## Al2 In1 Zr1 (I4/mmm)
DFT (r2SCAN) results
shear modulus: 75 GPa
Young's modulus: 180 GPa

## YMgSn (I4/mmm)
DFT (r2SCAN) results
shear modulus: 42 GPa
Young's modulus: 103 GPa

## Hg11 S8 Tc1 Te4 (P1)
r²SCAN+rVV10 results
shear modulus: 12 GPa
Young's modulus: 34 GPa

## As4 Cs1 La1 Ru4 (P4mm)
DFT (r2SCAN) results
shear modulus: 19 GPa
Young's modulus: 51 GPa

## Ti9Si5Te2 (P21/c)
DFT (r2SCAN) results
shear modulus: 81 GPa
Young's modulus: 199 GPa

## Si3 Y1 (P-6m2)
DFT (r2SCAN) results
shear modulus: 44 GPa
Young's modulus: 113 GPa

## Bi5 Cl4 I4 La3 O8 (P4mm)
r²SCAN+rVV10 results
shear modulus: 27 GPa
Young's modulus: 67 GPa

## Bi2 Ca4 Mg1 O6 Si1 Sr2 (Cmcm)
DFT (r2SCAN) results
shear modulus: 37 GPa
Young's modulus: 92 GPa

## Bi7 I1 La7 O32 Pm1 (P1)
DFT (PBEsol) results
shear modulus: 41 GPa
Young's modulus: 109 GPa

## Cl5 Cu1 K4 (C2/m)
DFT (r2SCAN) results
shear modulus: 7 GPa
Young's modulus: 18 GPa

## Cd4 Ni1 Ti4 (I4/mmm)
DFT (r2SCAN) results
shear modulus: 28 GPa
Young's modulus: 75 GPa

## Mg1 Ni1 (Fd-3m)
DFT (r2SCAN) results
shear modulus: 55 GPa
Young's modulus: 134 GPa

## C1 N2 Ta1 Ti2 (Pmmn)
DFT (r2SCAN) results
shear modulus: 204 GPa
Young's modulus: 499 GPa

## Ga3 O1 V5 (P63/mcm)
DFT (r2SCAN) results
shear modulus: 104 GPa
Young's modulus: 241 GPa

## F4 La1 Rb1 (R-3m)
r²SCAN+U results
shear modulus: 23 GPa
Young's modulus: 59 GPa

## La6Zn2O6Te2Se3 (Imm2)
DFT (r2SCAN) results
shear modulus: 27 GPa
Young's modulus: 71 GPa

## PdAg2 (I4/mmm)
r²SCAN+rVV10 results
shear modulus: 39 GPa
Young's modulus: 106 GPa

## Al1 Cd1 Sb1 Se1 (R3m)
r²SCAN+rVV10 results
shear modulus: 23 GPa
Young's modulus: 61 GPa

## Nb3Cu2Tl2 (P4/nmm)
DFT (r2SCAN) results
shear modulus: 22 GPa
Young's modulus: 60 GPa

## Ge6 Ni1 Sc2 (Cmmm)
DFT (r2SCAN) results
shear modulus: 59 GPa
Young's modulus: 146 GPa

## Pd2 Zr1 (I4/mmm)
DFT (r2SCAN) results
shear modulus: 31 GPa
Young's modulus: 87 GPa

## Ca2 Hf1 O6 Ti1 (Pc)
DFT (r2SCAN) results
shear modulus: 91 GPa
Young's modulus: 229 GPa

## Ca1 O2 Y1 (P4/mmm)
DFT (PBEsol) results
shear modulus: 93 GPa
Young's modulus: 230 GPa

## Ca2 Ge3 Y3 (P63/mcm)
DFT (PBEsol) results
shear modulus: 46 GPa
Young's modulus: 110 GPa

## Bi1 Lu4 Sb3 (Pm-3m)
r²SCAN+rVV10 results
shear modulus: 44 GPa
Young's modulus: 109 GPa

## GeB2O4 (Ama2)
DFT (r2SCAN) results
shear modulus: 103 GPa
Young's modulus: 252 GPa

## MgIr2S4 (Fd-3m)
r²SCAN+rVV10 results
shear modulus: 44 GPa
Young's modulus: 117 GPa

## Ce1 Fe2 P2 (I4/mmm)
DFT (PBEsol) results
shear modulus: 91 GPa
Young's modulus: 222 GPa

## K1 O2 Sc5 (P-6m2)
DFT (r2SCAN) results
shear modulus: 46 GPa
Young's modulus: 114 GPa

## Hg5 La2 Sn3 (Cmmm)
DFT (r2SCAN) results
shear modulus: 16 GPa
Young's modulus: 44 GPa

## C1 N1 Ti2 (P4/mmm)
DFT (r2SCAN) results
shear modulus: 214 GPa
Young's modulus: 513 GPa
observed: C1 N1 Ti2 (alloy, Fm-3m): Young's modulus = 430 GPa (sound velocity)

## Mo2 N15 Ti12 V2 (Immm)
DFT (r2SCAN) results
shear modulus: 191 GPa
Young's modulus: 469 GPa